DFT results

Within r2SCAN, Ga3Al4 [No. 71] is found to have a cell volume per atom of 16.4 Å^3/atom.

Within r2SCAN, NaTaTeO6 [No. 163] is found to have a cell volume per atom of 13.5 Å^3/atom.

Within r2SCAN, Pb3Gd8O8 [No. 12] is found to have a cell volume per atom of 20.0 Å^3/atom.

CrOsO4 [Cmmm] was studied in r2SCAN+U, where its cell volume per atom equals 10.3 Å^3/atom.

ScTiAu6 [Pmm2] was studied in r2SCAN, where its cell volume per atom equals 17.4 Å^3/atom.

Experiment gives UBe13 (Fm-3c) a volume of 9.67 Å³/atom (diffraction). Within r2SCAN, UBe13 [Fm-3c] is found to have a cell volume per atom of 9.6 Å^3/atom.

RhPd5Sn2 [Pbam] was studied in r2SCAN, where its cell volume per atom equals 15.9 Å^3/atom.

Within r2SCAN, Sc4CoGe8 [Pmm2] is found to have a cell volume per atom of 17.7 Å^3/atom.

Sc4PdZn3 [No. 123] was studied in r2SCAN, where its cell volume per atom equals 18.3 Å^3/atom.

Ca2Ru12P7 [No. 174] was studied in r2SCAN, where its cell volume per atom equals 14.2 Å^3/atom.

ScIr3B2 [No. 191] was studied in r2SCAN, where its cell volume per atom equals 12.8 Å^3/atom.

Sr2SnIrO6 [No. 14] was studied in r2SCAN, where its cell volume per atom equals 12.8 Å^3/atom.

Y4Ag2In5 [No. 10] was studied in r2SCAN, where its cell volume per atom equals 25.0 Å^3/atom.

C24H20AlCl4P [No. 82] was studied in r2SCAN+rVV10, where its cell volume per atom equals 11.3 Å^3/atom.

Within r2SCAN+rVV10, Rb2MnSiTe4 [No. 121] is found to have a cell volume per atom of 33.8 Å^3/atom.

La2CoCuN [P4/mmm] was studied in r2SCAN, where its cell volume per atom equals 19.8 Å^3/atom.